| Crystal | Space group | System | Method | Calculated lowest direct band-gap energy E_dir [eV] | measured |
|---|---|---|---|---|---|
| cinnabar mercury telluride | - | - | GW (G0W0@PBE) | 0.886 | HgTe (F-43m): band gap 0.0 eV (300 K) |
| orthorhombic ordered Sn0.25Ge0.25Si0.5O2 | Imm2 | biaxially strained by +2% in the (010) plane, cell otherwise fixed | DFT-LDA | 1.993 | - |
| monoclinic ordered Mg0.375Zn0.625S | Pm | - | LAK | 3.605 | - |
| trigonal HfSnS4 | P-3m1 | +0.8% uniaxial strain parallel to [11-20] | rev-vdW-DF2 | 1.562 | - |
| hexagonal Ga2ScN3 | P63mc | same cell size and shape as Ga2AlN3 | hybrid DFT (HSE06) | 3.964 | - |
| double perovskite Ba2CdWO6 | - | - | DFT (PBEsol) | 3.301 | - |
| orthorhombic HInO2 | Pmn21 | - | mBJ | 3.923 | optical gap 3.7 eV (at an unstated temperature, by diffuse reflectance, on a powder) |
| orthorhombic lanthanum yttrium oxide | - | Pnma starting geometry | HSE06@PBE | 7.200 | - |
| monoclinic indium monoselenide | - | - | rev-vdW-DF2 | 1.005 | InSe (rhombohedral, R3m): smallest direct gap 1.35 eV |
| cubic ordered Al0.25Ga0.75P | P-43m | biaxial ε_∥ = -1.5%, (001) plane | DFT (PBEsol) | 1.372 | - |
| anatase titanium dioxide | I41/amd | biaxial ε_∥ = +1%, (110) plane | PBE0 | 4.614 | unstrained TiO2 (anatase, I41/amd): smallest direct gap 3.98 eV (experiment quoted from earlier work) |
| rhombohedral lithium hexafluorophosphate | R-3 | - | HSE06@PBE | 10.44 | - |
| hexagonal ordered Al0.25Ga0.75N | P-6m2 | - | PBE+D3(BJ) | 1.774 | Al0.25Ga0.75N (alloy, P63mc): band gap 3.95 eV (film, 106 nm, 300 K, spectroscopic ellipsometry) |
| monoclinic ordered Sn0.5Ge0.5Se0.25Te0.75 | Cm | uniaxial [001] strain of -3%, laterally clamped | HSE06@PBE | 0.587 | - |
| GST124 | - | ultrathin sheet | HSE06@PBE | 0.827 | - |
| monoclinic ordered Cd0.75Zn0.25S0.75Se0.25 | Pm | +1.5% uniaxial strain parallel to [010] | DFT (r2SCAN) | 1.641 | - |